PBEsol+D3(BJ) predicts that SrMg2P2 (space group P-3m1) (fixed SrMg2As2 cell) has a hole effective mass (harmonic mean over directions) of 0.319 m₀.

r²SCAN predicts that HfWTi2O8 (space group Cm) (uniaxial strain ∥ [010]: +3%) has a longest O–X distance (X = first-shell neighbor) of 2.272 angstrom and a mean ε_trans of -0.746 %.

PET-OMat-S (machine-learned potential) gives FeAu7 (space group Fm-3m) (remark: not the ground state) a speed of sound (longitudinal, polycrystalline) of 3.007 km/s, an aggregate shear-wave velocity V_S of 0.902 km/s and a θ_D^el of 118.1 K.

revTPSS predicts that Ni2Ge (space group P63/mmc) has a DOS within ~0.2 eV of E_F of 0.625 states/eV per atom.

r2SCAN+D3(BJ) gives Ba2PbO4 (space group Pbam) (on the lattice of Sr2PbO4) a theoretical E_gap of 1.8 eV. In the lab, Ba2PbO4 (I4/mmm) shows an optical gap of 1.45 eV (from a Tauc plot, at an unstated temperature, by diffuse reflectance, on a powder).

PET-OMat-S (machine-learned potential) gives ordered Ga0.25Al0.75 (space group Cmmm) a compression modulus of 65 GPa.

PBE+D3(BJ) predicts that CdI2-type NiO2 (biaxially strained by +0.5% in the (0001) plane) has an out-of-plane strain normal to (0001) of -0.353 %.

PBE+D3(BJ) predicts that MoSSe (space group P-6m2) (biaxially strained by -0.75% in the (0001) plane) has a hole effective mass (harmonic mean over directions) of 0.836 m₀, a ΔE vs. the undeformed cell of 1.843 meV per atom and an average in-plane stress (tensile positive) of -1.936 GPa.

DFT-LDA predicts that a sheet of WSeTe has an EA of 3.7 eV.

MACE-MPA-0 (machine-learned potential) gives Mg2Zn (space group R32) a formation energy from the elements of 0.0 eV/atom.

EAM (force field) gives Mo6PtAl (space group P-4m2) a V/N of 16 A^3/atom.

r2SCAN+rVV10 gives HfZrCrN3 (space group P3m1) (on the lattice of HfZrTiN3) a DOS within ~0.2 eV of E_F of 0.296 states/eV per atom, a spin polarization P close to the Fermi level of -11.41 % and a max. atomic spin moment m_s of 2.605 μ_B.

PET-OMat-S (machine-learned potential) predicts that Ni3Cu (space group Cmmm) has a formation energy from the elements of 0.0 eV/atom.

PET-MAD-S 1.6 (machine-learned potential) gives In6Se7 (space group P21/m) (biaxially strained by -1.5% in the (100) plane) a ΔE vs. the undeformed cell of 2.537 meV per atom and an average in-plane stress (tensile positive) of -1.055 GPa.

GGA-PBE gives ordered Cs0.5Na0.5Cl (space group R-3m) a unit cell dimension a of 4.443 angstrom, a unit cell dimension c of 22.73 angstrom, a ρ_calc of 2.907 g/cm³, a mean nearest-neighbour (NN) spacing of 3.090 angstrom, a minimum first-shell distance around Cl of 2.976 angstrom and a longest Cl–X distance (X = first-shell neighbor) of 2.976 angstrom.

MACE-MPA-0 (machine-learned potential) predicts that ordered AlP0.875As0.125 (space group R3) (remark: without LO-TO splitting) has a highest-frequency Γ mode without LO–TO splitting of 389 1/cm.

PBE+U gives Be2EuSm4Zn3 (space group P4/mmm) a unit cell dimension a of 3.598 angstrom and a unit cell dimension c of 18.23 angstrom.

CHGNet 0.3.0 (machine-learned potential) predicts that Li2ZrMoO6 (space group R3) has a V/N of 12 A^3/atom.

GW (G0W0 from PBE) gives Mg2SSe (space group P-4m2) (+0.8% uniaxial strain along [001]) a theoretical E_g (direct) of 4.257 eV.

PET-OMat-S (machine-learned potential) gives ordered Na0.5Li0.5Cl0.5I0.5 (space group R3m) (at 2 GPa) a V/N of 23 A^3/atom.

r²SCAN predicts that In6N5P (space group P3m1) has a DOS within ~0.4 eV of E_F of 0.056 states/eV per atom.

PBE+D3(BJ) gives LiMg2Zn (space group Fm-3m) a formation energy from the elements of -0.2 eV/atom.

PET-MAD-S 1.6+D3(BJ) (machine-learned potential) predicts that 2H beta-GaSe (biaxially strained by -1.5% in the (0001) plane) has a frequency of the lowest Γ-point optical mode (negative values denote imaginary frequencies) of 18.21 1/cm.

MACE-MPA-0 (machine-learned potential) predicts that Zn2YNbO6 (space group Cc) has a compression modulus of 112 GPa.